Simulation summary

orthorhombic Sc3IrO7 (C222_1) | r²SCAN (remark: not the ground state) | length of lattice vector a: 7.153 Å | cell parameter along the b axis: 9.953 Å | length of lattice vector c: 6.950 Å
Nb4C2SiGe (P-6m2), P substituting for C, 1 in 8 | r²SCAN | length of lattice vector a: 3.298 Å | length of lattice vector c: 12.32 Å | ⟨dNN⟩ (dopant site, 6-fold coordination): 2.368 Å | lattice volume change on a per-atom basis: 2.599 %
1T-niobium(IV) sulfide (P-3m1) | rVV10 | length of lattice vector a: 3.412 Å | length of lattice vector c: 5.929 Å | density ρ: 4.362 g/cc | mean nearest-neighbour distance: 2.505 Å | mean interatomic distance between niobium and its 6 nearest neighbouring atoms: 2.505 Å; vs experimental value: NbS2 (P-3m1): a = 3.42, c = 5.938 Å (film, 293 K, synchrotron powder XRD); NbS2 (rhombohedral, R3m): density = 4.4 g/cm³ (298 K)
Ca2Ru2O7 (Fd-3m) | r²SCAN (remark: doubtful: the cells may be in different spin or electronic states, so their differences needn't come from the stated change) | length of lattice vector a: 10.16 Å; vs experimental value: a = 10.197 Å (cubic pyrochlore, single crystal, 300 K, single-crystal X-ray diffraction)